Hf3S2Se3Te (space group Cm) was studied in r2SCAN+D3(BJ), where its calculated Eg equals 0.4 eV.
Within HISS, AlNTi2 MAX phase (-2% uniaxial strain along [1-100]) is found to have a calculated Eg of 0.0 eV. When unstrained AlNTi2 (MAX phase, P63/mmc) is measured, the band gap is 0 eV (a metal, no gap).
alpha-N (space group Pa-3) (at 2 GPa) was studied in r2SCAN+D4, where its calculated Eg equals 7.5 eV. Experiment gives N2 (Pa-3) an optical gap of 8.5 eV (film, 6 K, VUV absorption).
H6IrNaSn (space group P3m1) (on the lattice of NaPbIrH6) was studied in DSH+SOC, where its calculated Eg equals 2.7 eV.
Within TPSSh, Cs2O3Pb (space group Cmc21) is found to have a calculated Eg of 2.6 eV.
Within HSE06, Ge9Sn5 (space group R3m) is found to have a calculated Eg of 0.0 eV.
Within HSE06, MoSe3TeZr (space group P3m1) (+0.5% biaxial strain in the (0001) plane) is found to have a calculated Eg of 0.0 eV.
Within GLLB-SC, Ruddlesden-Popper Ba2SnO4 (space group I4/mmm) (+1.5% uniaxial strain along [100]) is found to have a calculated Eg of 5.1 eV.
Within MS-PBEl, CaOsO4 (space group I41/a) is found to have a calculated Eg of 0.4 eV.
Within DD-PBE0, ZrCuSiAs-type AsLaOZn is found to have a calculated Eg of 1.2 eV. As measured, it has an optical gap of 1.5 eV (direct allowed; weak absorption tail below 3 eV, assigned with bulk data and calculations, optical absorption).
Within evGW0@r2SCAN, 1:2 ordered perovskite Ba3CaO9Ta2 is found to have a calculated Eg of 5.3 eV.
Within LDA, galena (PbS) (space group Fm-3m) (+1.5% shear strain between [110] and [001]) is found to have a calculated Eg of 0.0 eV. Experimentally, unstrained PbS (NaCl type, Fm-3m) has a band gap of 0.42 eV.
β-Mg2O4Si was studied in GW (G0W0 from PBEsol), where its calculated Eg equals 7.5 eV. In experiments on Mg2O4Si (forsterite, Pnma), the optical gap is 7.5 eV (single crystal, onset of absorption, possibly excitonic, band gap may be higher, optical transmission).
Within r2SCAN, LaSTeTl (space group R3m) (on the lattice of KLaSTe) is found to have a calculated Eg of 1.8 eV.
NiRu (space group P-3m1) was studied in r2SCAN, where its calculated Eg equals 0.0 eV.
Within GW (G0W0 from HSE06), C2HgN2Te2 (space group P21/c) is found to have a calculated Eg of 3.6 eV.
Within HSE06, GeTaTi (space group P4/nmm) is found to have a calculated Eg of 0.0 eV.
Within GW (G0W0 from r2SCAN), Ni2O6SbSc (space group R3) (remark: not the ground state) is found to have a calculated Eg of 4.0 eV.
Within evGW@r2SCAN, AsCuN2 (space group I-42d) (on the lattice of CuPN2) is found to have a calculated Eg of 2.1 eV.
Within HSE06, Ga4N5Y (space group I4/m) is found to have a calculated Eg of 2.5 eV.
AlB2N3 (space group Imm2) was studied in LDA, where its calculated Eg equals 2.9 eV.
MgSe5Te2Zn6 (space group R3m) was studied in r2SCANh+SOC, where its calculated Eg equals 1.0 eV.
AlBiLaO6Sc (space group R3) was studied in HSE03, where its calculated Eg equals 3.8 eV.
Within LDA, SeTeV4 (space group Imma) is found to have a calculated Eg of 0.0 eV.